[rev-vdW-DF2] RuIr (space group P-3m1), -3% biaxial strain in the (0001) plane: Fermi velocity averaged over the Fermi surface = 5.342 10⁵ m/s
[r²SCAN+D3(BJ)] Zn2SO4 (space group P2/c) (remark: doubtful): average electron effective mass = 0.40 m_0
[LAK] BiCu6Sn (space group P-6m2, #187) (remark: doubtful: it includes the strain energy of another functional's geometry): formation enthalpy = 0.20 eV per atom
[GGA-PBEsol] Nb3Sb2 (space group R-3m, #166): formation enthalpy = -0.24 eV per atom
[PBEsol+D3(BJ)] LiNaO4S (space group I-4, #82): V/N = 13.2 A^3/atom; vs measured: LiNaO4S (P31c): volume = 11.83 Å³/atom (296 K, diffraction)
[HSE] MoNb8 (space group I4/mmm, #139): formation enthalpy = -0.03 eV per atom
[r²SCAN] Ni2ScY5Zn4 (space group C2/m, #12), under biaxial strain of +1% in the (001) plane: V/N = 21.0 A^3/atom
[PET-OMat-S (machine-learned potential)] AsSbTe3 (space group P2_1/m, #11): formation enthalpy = -0.04 eV per atom
[HSE] SrRhO6Br (space group P312), on the lattice of SrRhO6I (remark: doubtful: two programs disagree under PBEsol): computed E_gap = 2.41 eV
[GGA-PBEsol] ordered ScAgTe1.75Se0.25 (space group R3m, #160), constrained to the Sc4In4Te7Se lattice: average nearest-neighbour interatomic distance = 2.774 Å, average Ag-site bond length (6 nearest neighbors) = 3.067 Å
[GGA-PBEsol] AgNi2Sn (space group Amm2, #38): near-Fermi-level density of states (DOS, window half-width ≈ 0.2 eV) = 0.652 states/eV per atom
[HSE] β-calcium nitride: computed E_g (direct) = 1.864 eV; vs measured: Ca3N2 (α, anti-bixbyite, Ia-3): band gap = 1.55 eV
[HSE] platinum silicide (PtSi) (space group Pmmn, #59): formation enthalpy = -0.66 eV per atom; vs measured: PtSi (Pnma): formation enthalpy = -120 kJ/mol (298.15 K)
[rMS-RPBEl] Ni2Pd (space group P-3m1, #164), under biaxial strain of +0.75% in the (0001) plane: computed E_gap = 0.00 eV
[MACE-MPA-0 (machine-learned potential)] Ti2NbSn (space group Cmcm): formation enthalpy = -0.32 eV per atom
[HSE] Ca2GeS4 (space group P21/m), +2.4% uniaxial strain along [001], other dimensions held: computed E_gap = 3.28 eV